Within r²SCAN, Zr4NO (P-421m) is found to have an electronic DOS in a window of about ±0.4 eV centered on the Fermi energy of 0.444 states/eV per atom and a configurational energy (I41md ordering taken as zero) of 1.972 meV/atom. Within rev-vdW-DF2, Ti3Mo2Cu (P4/mmm) is found to have an electronic DOS in a window of about ±0.2 eV centered on the Fermi energy of 1.090 states/eV per atom. Within MACE-MPA-0 (machine-learned potential), Mn5Pt2PdNi2 (P4/mmm) is found to have an average volume per atom of 14.1 Å3/atom. Experiment gives Ni (Fm-3m) a volume of 10.94 Å³/atom (diffraction). nickel (Ni) was studied in PBEsol, where its average volume per atom equals 10.4 Å3/atom. Ta3TiC2Si2 (P3m1) was studied in PBEsol (remark: without LO-TO splitting), where its top zone-centre optical mode equals 668 cm-1. Sr2FePtO6 (R-3) (using the Ca2FePtO6 cell parameters) was studied in PBEsol, where its electronic DOS in a window of about ±0.2 eV centered on the Fermi energy equals 0.265 states/eV per atom, its near-E_F spin polarization equals 57.66 % and its highest spin moment of any atom equals 2.722 μ_B. Within HSE06, CdZn7O8 (P3m1) is found to have a lattice constant a of 3.291 Å, a c of 21.40 Å, a ρ of 5.775 g/cm^3 and a nearest-neighbor distance averaged over all atoms of 1.993 Å. Sr2MnNbO6 (Fm-3m) was studied in r2SCAN+SOC, where its magnetic moment equals 0.40 μB per atom.